| Crystal | Symmetry | Case | Functional | Remark | Result | measured |
|---|---|---|---|---|---|---|
| zirconium silicate | No. 44 | - | PBE | - | electron band mass 0.68 m_0 | - |
| alpha-titanium | - | (0001) in-plane biaxial strain of -2.4%, no out-of-plane cell relaxation | PBE | doubtful | strain energy per atom 17.02 meV per atom | - |
| W2MoO9 | No. 164 | [0001] axis strained uniaxially by +1.6% | CHGNet 0.3.0 (machine-learned potential) | - | strain energy per atom 1.537 meV per atom; uniaxial stress σ (positive in tension) 2.124 GPa | - |
| In2Ga2P3As | Cm | - | PBEsol | - | average As-site bond length (4 nearest neighbors) 2.514 Å | - |
| LaPbAlTiO6 | No. 131 | ε_biax = -3% in the (001) plane | r2SCAN | - | direction-averaged hole mass m_h (harmonic mean) 0.702 m_0; strain energy per atom 26.00 meV per atom; mean biaxial stress (tension positive) -12.48 GPa | - |
| In3GaTe2Se2 | No. 156 | - | r²SCAN+D3(BJ) | - | direction-averaged hole mass m_h (harmonic mean) 0.118 m_0 | - |
| TiV4Si3 | No. 140 | ε_biax = -1.5% in the (001) plane | SevenNet-0 (machine-learned potential) | - | mean atomic volume 13.2 Å^3/atom | - |
| PdPtSbI | No. 156 | - | SevenNet-0 (machine-learned potential) | - | elastic tensor component C11 109.6 GPa; elastic tensor component C12 111.9 GPa; elastic tensor component C13 90.69 GPa; elastic tensor component C33 115.8 GPa; elastic tensor component C44 14.72 GPa | - |
| ZrVS2Te2 | No. 156 | - | PBE+D3(BJ) | - | mass density 5.747 g/cm³; ⟨d_NN⟩ 2.563 Å; a-axis lattice constant 3.501 Å; length of lattice vector c 12.56 Å; average Zr-site bond length (6 nearest neighbors) 2.718 Å | - |
| SiO2 | P6222 | - | MACE-MPA-0 (machine-learned potential) | - | relative energy E_rel (reference: P41212 structure) 12.19 meV per atom | - |
| platinum | No. 225 | - | PBEsol | - | bulk modulus K 290 GPa | bulk modulus 276 GPa (fcc) |
| AlB2N2P | No. 156 | - | PBEsol | - | calculated bandgap energy 0.50 eV | - |
| Na4Cr4PAs3 | No. 25 | [001] axis strained uniaxially by +0.8% | PBEsol | - | distance from Na to its farthest first-shell neighbor 3.634 Å; mean transverse normal strain -0.211 % | - |
| CV2 | No. 164 | ε_biax = +2.25% in the (0001) plane | PBE | - | DOS near E_F (about ±0.2 eV) 0.627 states/eV per atom; average Fermi velocity 2.096 10⁵ m/s; strain energy per atom 16.92 meV per atom; mean biaxial stress (tension positive) 10.65 GPa | - |
| fcc Ir | Fm-3m | - | LDA | - | mean atomic volume 13.8 Å^3/atom | volume 14.15 Å³/atom (diffraction) |
| ZrSi4C3Ge2 | R3m | at 6 GPa | PBEsol | doubtful: the cells may differ in a second way, such as a distortion that only some of them made, so their differences needn't come from the stated change | change in cell volume -4.826 % | - |
| Rh5CoAl6 | No. 65 | - | PBE | doubtful | DOS near E_F (about ±0.4 eV) 0.329 states/eV per atom | - |
| AlInGa6Sb8 | No. 216 | ε_biax = +3% in the (110) plane | PET-OMat-S (machine-learned potential) | - | strain energy per atom 15.33 meV per atom; mean biaxial stress (tension positive) 2.546 GPa | - |
| MgLi2 | No. 227 | ε_biax = +2% in the (001) plane | r2SCAN | - | lowest q = 0 optical phonon frequency ν_opt (minus sign if imaginary) -34.57 cm-1 | - |
| BaSr2Ta3O9 | No. 65 | - | MACE-MPA-0 (machine-learned potential) | - | lowest q = 0 optical phonon frequency ν_opt (minus sign if imaginary) 60.92 cm-1 | - |
| tetragonal Ru2Si3 | P-4c2 | - | PBE | doubtful: it includes the strain energy of another functional's geometry | formation enthalpy -0.57 eV per atom | - |
| α-tellurium dioxide | - | uniaxial strain ∥ [110]: -3.6%, transverse dimensions constant | PBEsol | doubtful | direction-averaged hole mass m_h (harmonic mean) 1.779 m_0 | - |
| HfSSe | - | sheet | PBE | doubtful | calculated bandgap energy 0.93 eV | - |
| Hf2N2Se | No. 164 | - | r2SCAN | - | mass density 10.37 g/cm³; ⟨d_NN⟩ 2.277 Å; a-axis lattice constant 3.601 Å; length of lattice vector c 6.614 Å; average Se-site bond length (12 nearest neighbors) 3.053 Å | - |